| compound | symmetry | method | remark | result | lab value |
|---|---|---|---|---|---|
| monoclinic CuF2 | - | r²SCAN+rVV10 | - | length of lattice vector a 3.311 Å; b lattice parameter 4.507 Å; unit-cell parameter c 5.289 Å; unit-cell angle β 120.91 ° | a = 3.294, b = 4.568, c = 5.358 Å (4.2 K, neutron powder diffraction, on the paper's own axes) |
| orthorhombic CrB | Cmcm | revPBE | - | length of lattice vector a 2.939 Å; b lattice parameter 7.868 Å; unit-cell parameter c 2.926 Å | a = 2.972, b = 7.865, c = 2.93 Å (powder, X-ray diffraction, on the paper's own axes) |
| Cr2GeC MAX phase | P63/mmc | revTPSS | - | length of lattice vector a 2.919 Å; unit-cell parameter c 11.897 Å | a = 2.954, c = 12.08 Å (MAX phase) |
| tetragonal TmPO4 | I41/amd | HSE06+D3 | - | length of lattice vector a 6.762 Å; unit-cell parameter c 5.919 Å | a = 6.829, c = 5.98 Å (xenotime) |
| body-centered cubic Rb | - | HSEsol | - | length of lattice vector a 5.651 Å | a = 5.62 Å (bcc, A2, 100 K) |
| beta-SeCl4 | - | vdW-DF-cx | - | length of lattice vector a 16.529 Å; b lattice parameter 10.147 Å; unit-cell parameter c 14.782 Å; unit-cell angle β 116.61 ° | - |
| Ag7PbP3S12 | P21/c | r²SCAN0 | it relaxed far from the starting structure | length of lattice vector a 10.866 Å; b lattice parameter 10.039 Å; unit-cell parameter c 21.399 Å; unit-cell angle β 118.85 ° | - |
| ilmenite NaBiO3 | - | DFT (PBE) | - | length of lattice vector a 5.666 Å; unit-cell parameter c 16.316 Å | a = 5.567, c = 15.989 Å (neutron powder diffraction) |
| orthorhombic Ca10Ge16B6O51 | Pba2 | MS2 | - | length of lattice vector a 15.103 Å; b lattice parameter 26.356 Å; unit-cell parameter c 4.729 Å | - |
| YPtSb | F-43m | DFT (PBE) | - | length of lattice vector a 6.620 Å | a = 6.532 Å (powder) |
| LiGdF4 | I41/a | optB88-vdW | - | length of lattice vector a 5.228 Å; unit-cell parameter c 11.012 Å | - |
| monoclinic KCu4AsS4 | P21 | DFT (PBE) | - | length of lattice vector a 6.573 Å; b lattice parameter 6.459 Å; unit-cell parameter c 9.677 Å; unit-cell angle β 103.12 ° | - |